Simulation summary

LDA gives Mo substituting for vanadium (Mo_{V}) (site 2 of 3) in Ba5O14V5 in P-3m1 (1 in 5) a density of states within about 0.4 eV of the Fermi level of 0.408 states/eV per atom, a spin polarisation near the Fermi level of 37.56 %, a net spin moment of the cell of 3.595 μB and a largest spin moment on one atom of 1.871 μB. PBEsol+DMFT predicts that a neutral Ni monovacancy (V_{Ni}) in AlCoNbNi in F-43m (32-atom cell) has a largest lasting moment of a d shell in the paramagnet of 0.610 μB and a largest instantaneous moment of a d shell of 1.728 μB. r²SCAN gives the (010) surface of Na2UO3 in C2/m (5.1 Å film) a magnetic moment of 0.33 μB/atom. GGA-PBEsol predicts that Zn substituting for Mn (Zn_{Mn}) in Heusler Co2GaMn (1 in 8) has a substitution energy of 0.43 eV. r²SCAN predicts that Rb2LiRhBr6 in P-3m1 has a formation energy of -1.52 eV/atom. HSE gives Cd substituting for Sn (Cd_{Sn}) in columbite-type O2Sn (1 in 8) a theoretical widest gap near the Fermi level of 1.600 eV, a theoretical gap between filled and empty levels of 0.907 eV, a net spin moment of the cell of 2 μB and a largest spin moment on one atom of 0.345 μB. In experiments on O2Sn (Pbcn), the band gap is 3.74 eV (film, optical transmission). HSEsol predicts that the (010) surface of TaAu5 in Amm2 (5.6 Å film) has a theoretical band gap of 0.00 eV. r²SCAN gives the (11-20) C4NbSi2W surface in P3m1 (7.8 Å film) a density of states within about 0.2 eV of the Fermi level of 0.225 states/eV per atom. GGA-PBEsol gives the (110) Hf4NO surface in P2_1/c (9.3 Å film) a work function of 3.23 eV. HSE predicts that the (11-20) AuGa3Sc2 surface in P3m1 (8.6 Å film) (remark: doubtful: it includes the strain energy of another functional's geometry) has a surface energy of 1.45 J/m2. ωB97X predicts that BaSrAl2Nb2O10 in C2 has a theoretical band gap of 9.81 eV. MS-B86bl predicts that the (100) CuHfPt2 surface in I4/mmm (7.9 Å film) has a work function of 4.52 eV.